DFT results

1. BiRuO3 in R3c: SevenNet-0 (machine-learned potential) (remark: doubtful: it relaxed to a cell whose proportions differ from the given one's by over 8%) cell volume per atom 13.1 Å^3/atom
2. AgPb in P4/mmm, 1 + 1 superlattice: DFT (PBEsol) cell volume per atom 22.9 Å^3/atom
3. Al₂LaYO₆ in R32, 1 + 1 superlattice: DFT (PBEsol) cell volume per atom 10.5 Å^3/atom
4. BaSrTi₂O₆ in P4/mmm, 1 + 1 superlattice: DFT (PBEsol) cell volume per atom 12.1 Å^3/atom
5. TiPdPtNiSi₄ in Pm, 2 + 2 superlattice: DFT (PBE) cell volume per atom 14.6 Å^3/atom
6. Si₆GeCSn₄ in Pm, 1 + 1 superlattice: DFT (PBEsol) cell volume per atom 22.0 Å^3/atom
7. In₂AlBN₄ in P3m1, 2 + 2 superlattice: DFT (PBE) cell volume per atom 12.1 Å^3/atom
8. AgCu₃Ni₂AlSn in Pmm2, 1 + 1 superlattice: DFT (PBEsol) cell volume per atom 13.1 Å^3/atom
9. cubic SrTiO₃: rigid-ion Morse (force field) cell volume per atom 12.1 Å^3/atom; vs experiment: volume = 11.91 Å³/atom (diffraction)
10. Hf₄CN in P4̄2₁m, 2 + 2 superlattice: MACE-MPA-0 (machine-learned potential) cell volume per atom 15.9 Å^3/atom
11. PtPdSi₂ in Pmc2₁: DFT (PBE) cell volume per atom 15.2 Å^3/atom
12. LaYRh₂As₂ in Pmm2, 2 + 2 superlattice: DFT (PBEsol) cell volume per atom 20.4 Å^3/atom